Calculated properties

TlAgI2 [I4/mcm] was studied in r2SCAN, where its optical permittivity ε_opt equals 6.13.
BeB2Te4 [I-4] was studied in r2SCAN, where its optical permittivity ε_opt equals 9.54.
Sb2Se2S [P21/m] was studied in r2SCAN, where its optical permittivity ε_opt equals 11.07, its frequency of the lowest-lying optic mode at the zone centre equals 34 cm⁻¹, its highest phonon frequency at Γ with the non-analytical term correction equals 341 cm⁻¹ and its average frequency ω_avg of the polar lattice vibrations equals 46 cm⁻¹.
NaAlF4 [C2] was studied in r2SCAN, where its optical permittivity ε_opt equals 1.72, its min. optical phonon freq. equals 69 cm⁻¹, its highest phonon frequency at Γ with the non-analytical term correction equals 783 cm⁻¹ and its polar coupling factor 1/ε(∞) − 1/ε(0) equals 0.390.
Within r2SCAN, RbScO2 [R-3m] is found to have an optical permittivity ε_opt of 3.75, a min. optical phonon freq. of 93 cm⁻¹, a highest phonon frequency at Γ with the non-analytical term correction of 601 cm⁻¹, a highest principal index of refraction of 1.98 and a maximum principal value of the scandium Born effective charge tensor of 4.22 e.
Tl2BiInS4 [P2/m] was studied in r2SCAN, where its optical permittivity ε_opt equals 10.68, its min. optical phonon freq. equals 27 cm⁻¹, its highest phonon frequency at Γ with the non-analytical term correction equals 267 cm⁻¹, its highest principal index of refraction equals 3.37 and its mean Born effective charge Z* of indium equals 4.08 e.
Within r2SCAN, LiBiS2 [R-3m] is found to have an optical permittivity ε_opt of 8.66, a frequency of the lowest-lying optic mode at the zone centre of 56 cm⁻¹, a highest phonon frequency at Γ with the non-analytical term correction of 332 cm⁻¹ and an average frequency ω_avg of the polar lattice vibrations of 57 cm⁻¹.
HgO [C2/c] was studied in r2SCAN, where its optical permittivity ε_opt equals 5.74.
BiSbSe2S [R3m] was studied in r2SCAN, where its optical permittivity ε_opt equals 16.74.
Within r2SCAN, RbAuTe [Pmma] is found to have an optical permittivity ε_opt of 5.77, a frequency of the lowest-lying optic mode at the zone centre of 36 cm⁻¹ and a highest phonon frequency at Γ with the non-analytical term correction of 204 cm⁻¹.
Within r2SCAN, BeAl2S4 [I-4] is found to have an optical permittivity ε_opt of 4.70, a frequency of the lowest-lying optic mode at the zone centre of 170 cm⁻¹, a highest phonon frequency at Γ with the non-analytical term correction of 591 cm⁻¹ and an average frequency ω_avg of the polar lattice vibrations of 348 cm⁻¹.
NaBi2O2Cl3 [I4/mmm] was studied in r2SCAN, where its optical permittivity ε_opt equals 4.41, its frequency of the lowest-lying optic mode at the zone centre equals 29 cm⁻¹ and its highest phonon frequency at Γ with the non-analytical term correction equals 538 cm⁻¹.
KVOF4 [Pna21] was studied in r2SCAN, where its optical permittivity ε_opt equals 2.27, its frequency of the lowest-lying optic mode at the zone centre equals 13 cm⁻¹, its highest phonon frequency at Γ with the non-analytical term correction equals 1074 cm⁻¹ and its average frequency ω_avg of the polar lattice vibrations equals 107 cm⁻¹.
Tl2Te3 [Pnma] was studied in r2SCAN, where its optical permittivity ε_opt equals 15.49, its frequency of the lowest-lying optic mode at the zone centre equals -11 cm⁻¹ and its highest phonon frequency at Γ with the non-analytical term correction equals 155 cm⁻¹.
Within r2SCAN, RaHfSeS2 [Ima2] is found to have an optical permittivity ε_opt of 8.39.
Within r2SCAN, K4GeSe4 [P-43n] is found to have an optical permittivity ε_opt of 3.67.
Within r2SCAN, TiRuTe [F-43m] is found to have an optical permittivity ε_opt of 17.19, a min. optical phonon freq. of 207 cm⁻¹, a highest phonon frequency at Γ with the non-analytical term correction of 302 cm⁻¹, a highest principal index of refraction of 4.15 and a mean Born effective charge Z* of ruthenium of -6.46 e.
Cu2As3P [Pc] was studied in r2SCAN, where its optical permittivity ε_opt equals 17.59, its frequency of the lowest-lying optic mode at the zone centre equals 73 cm⁻¹ and its highest phonon frequency at Γ with the non-analytical term correction equals 390 cm⁻¹.
Rb2LiAlF6 [I4/mmm] was studied in r2SCAN, where its optical permittivity ε_opt equals 2.11, its frequency of the lowest-lying optic mode at the zone centre equals -53 cm⁻¹ and its highest phonon frequency at Γ with the non-analytical term correction equals 642 cm⁻¹.
Ca2MgAsN [Ima2] was studied in r2SCAN, where its optical permittivity ε_opt equals 7.76, its frequency of the lowest-lying optic mode at the zone centre equals 40 cm⁻¹, its highest phonon frequency at Γ with the non-analytical term correction equals 528 cm⁻¹ and its average frequency ω_avg of the polar lattice vibrations equals 146 cm⁻¹.
Within r2SCAN, KI2O5F [Pc] is found to have an optical permittivity ε_opt of 3.17.
Within r2SCAN, Ca2IrH5 [I4mm] is found to have an optical permittivity ε_opt of 5.71, a frequency of the lowest-lying optic mode at the zone centre of 153 cm⁻¹, a highest phonon frequency at Γ with the non-analytical term correction of 2037 cm⁻¹ and an average frequency ω_avg of the polar lattice vibrations of 161 cm⁻¹.
Within HSE06, PON [Pnma] is found to have an optical permittivity ε_opt of 2.83, a frequency of the lowest-lying optic mode at the zone centre of -143 cm⁻¹ and a highest phonon frequency at Γ with the non-analytical term correction of 1668 cm⁻¹.
Within r2SCAN, Li2SrHfF8 [I-4] is found to have an optical permittivity ε_opt of 2.22, a min. optical phonon freq. of 83 cm⁻¹, a highest phonon frequency at Γ with the non-analytical term correction of 577 cm⁻¹, a highest principal index of refraction of 1.51 and a maximum principal value of the hafnium Born effective charge tensor of 4.58 e.
CsBTeS [C2/m] was studied in r2SCAN, where its optical permittivity ε_opt equals 3.86.
Within r2SCAN, Bi4Si9O24 [P-6] is found to have an optical permittivity ε_opt of 3.08, a frequency of the lowest-lying optic mode at the zone centre of 47 cm⁻¹ and a highest phonon frequency at Γ with the non-analytical term correction of 1178 cm⁻¹.
Within r2SCAN, LiAlSiS4 [I-4] is found to have an optical permittivity ε_opt of 4.23, a frequency of the lowest-lying optic mode at the zone centre of 119 cm⁻¹ and a highest phonon frequency at Γ with the non-analytical term correction of 579 cm⁻¹.
NaBaBN2 [P4/nmm] was studied in r2SCAN, where its optical permittivity ε_opt equals 3.75, its frequency of the lowest-lying optic mode at the zone centre equals -59 cm⁻¹ and its highest phonon frequency at Γ with the non-analytical term correction equals 1792 cm⁻¹.
KCuS [Pnma] was studied in r2SCAN, where its optical permittivity ε_opt equals 3.76.
Within r2SCAN, Na2CdSe2 [P3m1] is found to have an optical permittivity ε_opt of 5.33.
Experiment gives LaAlO3 (R-3c) an electronic permittivity of 4.51 (perovskite, single crystal, FTIR reflectivity with factorized TO-LO fit). rhombohedral perovskite LaAlO3 was studied in r2SCAN, where its optical permittivity ε_opt equals 4.40, its frequency of the lowest-lying optic mode at the zone centre equals 33 cm⁻¹ and its highest phonon frequency at Γ with the non-analytical term correction equals 767 cm⁻¹.
Within r2SCAN, beta-Li3PO4 is found to have an optical permittivity ε_opt of 2.44, a min. optical phonon freq. of 164 cm⁻¹, a highest phonon frequency at Γ with the non-analytical term correction of 1138 cm⁻¹ and a polar coupling factor 1/ε(∞) − 1/ε(0) of 0.222.